Computed values

PBEsol predicts that F6FeTa (Fm-3m) has a formation energy per atom of -2.6 eV atom⁻¹.
PBEsol predicts that Co6CrMo2Zn3 (Cmmm) has a bulk elastic modulus of 225 GPa.
DD-r2SCANH predicts that InAsS4 (I-4) (on the lattice of InPS4) has a theoretical smallest direct gap of 3.762 eV.
r2SCAN predicts that OSSc2 (R-3m) has a formation energy per atom of -2.5 eV atom⁻¹.
DD-RSH-CAM gives Cs2Pb2Se4Sr (C2/m) (-0.5% equibiaxial strain in (001)) a theoretical smallest direct gap of 2.141 eV.
SevenNet-0 (machine-learned potential) gives Ti2CO (P-3m1) a volume per atom of 10 Å³ per atom.
PBEsol gives In5GaTe4 (C2/m) a theoretical bandgap energy of 0.0 eV.
HSE06 gives Ca2CuO4Zn (P4/mmm) a D(E) averaged from about 0.2 eV below to about 0.2 eV above EF of 0.066 states/eV per atom.
LDA gives Sr2PdAgP2 (P-6m2) a D(E) averaged from about 0.2 eV below to about 0.2 eV above EF of 0.265 states/eV per atom.
LDA gives ordered Ba0.5Sr0.5 (P-6m2) a volume per atom of 51 Å³ per atom.
PBEsol predicts that BaGa2Ni2 (C2/m) has a volume per atom of 20 Å³ per atom.
HSE06 predicts that Mg4NiRh (Cmmm) (-2% biaxial strain in the (010) plane) has a theoretical bandgap energy of 0.0 eV.
OFR2 gives Cu2HgSiSe4 (I-42m) (-1.5% biaxial strain in the (001) plane) a strain energy of 2.200 meV/atom and an average in-plane stress (σxx + σyy)/2 (tensile > 0) of -1.104 GPa.
PBEsol predicts that Na2PdSe2 (Cmc21) has a maximum phonon frequency at Γ (simulation cell) of 240.4 1/cm.
HSE06 predicts that Ga2Te5 (I4/m) has a theoretical bandgap energy of 1.6 eV. Experimentally, Ga2Te5 (I4/m) has a smallest direct gap of 1.36 eV (film, optical absorption corrected for scattering).
HSE06 predicts that AgCuGa2O4 (P-6m2) (pressurized to 1.5 GPa) has a volume per atom of 11 Å³ per atom.